Calculated properties

Calculations on orthorhombic Ni2Mg3F12 (space group Cmmm) with r²SCAN+U yield a cell volume per atom of 11.0 Å^3/atom.
Calculations on tetragonal V4PdS8 (space group I-4m2) with r²SCAN yield a cell volume per atom of 17.7 Å^3/atom.
With r²SCAN, we obtain for orthorhombic GaGe2 (space group Imm2) a cell volume per atom of 23.1 Å^3/atom.
With r²SCAN, we obtain for tetragonal SnMnCu2Te4 (space group I-42m) a cell volume per atom of 29.4 Å^3/atom.
With r²SCANh, we obtain for wurtzite zinc monoselenide a cell volume per atom of 22.8 Å^3/atom. In the lab, it shows a volume of 22.39 Å³/atom (diffraction).
Calculations on Y4BiO4I (space group P4/mmm) with r²SCAN+rVV10 yield a cell volume per atom of 19.5 Å^3/atom.
Calculations on cubic TcURb2O6 (space group Fm-3m) with r²SCAN+U yield a cell volume per atom of 14.2 Å^3/atom.
With r²SCAN+U, we obtain for trigonal MnF2 (manganous fluoride) (space group P-3m1) a cell volume per atom of 13.0 Å^3/atom. In the lab, MnF2 (P42/mnm) shows a volume of 13.11 Å³/atom (diffraction).
With r²SCAN, we obtain for rhombohedral Hf2CdSrO6 (space group R3) a cell volume per atom of 13.2 Å^3/atom.
Calculations on tetragonal Bi2CuO4 (bismuth cuprate) (space group I422) with r²SCAN+rVV10 yield a cell volume per atom of 15.1 Å^3/atom. Experiment gives Bi2CuO4 (P4/ncc) a volume of 14.96 Å³/atom (2 K, diffraction).
Calculations on tetragonal TaLi2CsS4 (space group I-42m) with r²SCAN yield a cell volume per atom of 26.5 Å^3/atom.
With HSEsol, we obtain for triclinic Ga2SrGeSe6 (space group P1) a cell volume per atom of 26.2 Å^3/atom.
With PBE, we obtain for NiAs-type chromium monoantimonide a cell volume per atom of 20.3 Å^3/atom. Experiment gives CrSb (P63/mmc) a volume of 19.88 Å³/atom (diffraction).
Calculations on SiCCl2F6 (space group P-42m) with r²SCAN+rVV10 yield a cell volume per atom of 17.7 Å^3/atom.
With PBE, we obtain for elemental silicon-XII a cell volume per atom of 18.2 Å^3/atom. In experiments on Si (Fd-3m), the volume is 20.02 Å³/atom (298 K, diffraction).
With r²SCAN+rVV10, we obtain for rhombohedral ThCaB2N4 (space group R32) a cell volume per atom of 11.8 Å^3/atom.